Computed values

GGA-PBEsol gives a sheet of 1T-titanium ditelluride (P-3m1, No. 164) (2L) a work function of 4.95 eV. As measured, TiTe2 (1T-CdI2 type, P-3m1) has a work function of 5.5 eV ((001) face, very-low-energy electron diffraction). HSE06 gives the (0001) surface of Sc₄Rh₂Ga (R-3m, No. 166) (film thickness 21.8 Å) a work function of 2.79 eV. r²SCAN gives the (11-20) surface of ZnNbF₆ (P312, No. 149) (film thickness 7.5 Å) a work function of 4.91 eV. r²SCAN predicts that the (010) surface of triiron boride (Pnma, No. 62) (film thickness 16.3 Å) (remark: doubtful) has a work function of 3.63 eV. HSE06 predicts that the (100) surface of La₃Si₂C₂ (I4/mmm, No. 139) (film thickness 3.8 Å) has a work function of 2.33 eV. vdW-DF2 gives a (100) film of SrPd₂InSn (ca. 9 Å thick, in the ordered crystal's own setting, outermost Sn sites occupied by Si) a work function of 3.99 eV. r²SCAN predicts that a (11-20) film of SrCu (~8 Å thick) has a work function of 2.82 eV. GGA-PBEsol predicts that the (11-20) surface of Ni2AuSn2 (P3m1) (4.3 Å film) has a work function of 4.57 eV. vdW-DF3-opt1 gives a (11-20) film of MgZnIn (thickness ≈ 9 Å, Tl substituted for the outermost In) a work function of 4.17 eV. LDA predicts that a sheet of 2H-tantalum disulfide (4L) has a work function of 6.23 eV. Measurements on TaS2 (P63/mmc) find a work function of 5.6 eV. MVS predicts that a (101) film of tungsten digermanide (thickness ≈ 12 Å, As substituted for the outermost Ge) has a work function of 4.98 eV. TASK gives the (100) surface of ZrSbSe (Immm, No. 71) (film thickness 3.8 Å) a work function of 3.55 eV. HISS predicts that a (001) film of HfCoAl₂ (ca. 13 Å thick, in the ordered crystal's own setting, outermost Al sites occupied by Ga) has a work function of 4.27 eV. r²SCAN gives the (100) surface of PdAg2 (Pnma) (11.5 Å film) a work function of 4.42 eV. r²SCAN gives a (11-20) film of BaRhCu₂ (~8 Å thick, indexed on the ordered crystal's axes) a work function of 3.18 eV. HSE06 predicts that the (100) surface of RhNi (I4₁/amd, No. 141) (film thickness 3.6 Å) (remark: doubtful) has a work function of 4.55 eV. r2SCAN+SOC gives the (001) surface of NbAu₂ (Cmcm, No. 63) (film thickness 12.0 Å) a work function of 4.90 eV. HSE06 gives the (110) surface of Y₂NiZn (Fm-3m, No. 225) (film thickness 4.8 Å) (remark: doubtful) a work function of 3.24 eV. HSE03 gives the (001) surface of Mo3Pd2N (P4132) (10.2 Å film) a work function of 4.26 eV. r²SCAN predicts that the (100) surface of Pb4CdS3Se2 (I4mm) (6.3 Å film) (remark: doubtful) has a work function of 4.24 eV. optB88-vdW gives the (100) surface of NbWGe₂Si₂ (C2/m, No. 12) (film thickness 8.1 Å) a work function of 4.43 eV. v2-sregTM gives the (100) surface of SrAu₂AgGe (Imm2, No. 44) (film thickness 8.8 Å) a work function of 3.77 eV. r²SCAN gives the (100) surface of Pt2Cu (Cmcm) (7.5 Å film) a work function of 5.25 eV. r²SCAN predicts that the (100) surface of Co2Ni3Cu2 (I4mm) (4.9 Å film) has a work function of 4.64 eV. HSE06 predicts that the (11-20) surface of CrSi2-type tantalum digermanide (film thickness 6.6 Å) has a work function of 4.17 eV. LDA predicts that the (10-10) surface of Sc₃CoIn₃Ge₂ (P-62m, No. 189) (film thickness 6.1 Å) has a work function of 3.99 eV. HSE06 gives the (10-10) surface of Cu3Sn (P63/mmc) (4.8 Å film) a work function of 4.33 eV. HISS predicts that the (101) surface of Mn2FeB2 (P4/mbm) (9.0 Å film) (remark: doubtful) has a work function of 4.10 eV. GGA-PBEsol predicts that the (110) surface of Fe₇Co (Fmmm, No. 69) (film thickness 5.9 Å) (remark: doubtful) has a work function of 5.30 eV. GAM gives a sheet of HfTi₂Se₆ (P-31m, No. 162) (2L) a work function of 5.16 eV. r²SCAN predicts that the (311) surface of BaBi3 (Pm-3m) (4.6 Å film) (remark: doubtful) has a work function of 2.81 eV. HSE03 predicts that a neutral antimony vacancy in a sheet of MnSbTe (calculated in a cell of 36 atoms) (remark: doubtful: this k-mesh is coarse for a metal) has a work function of 4.53 eV.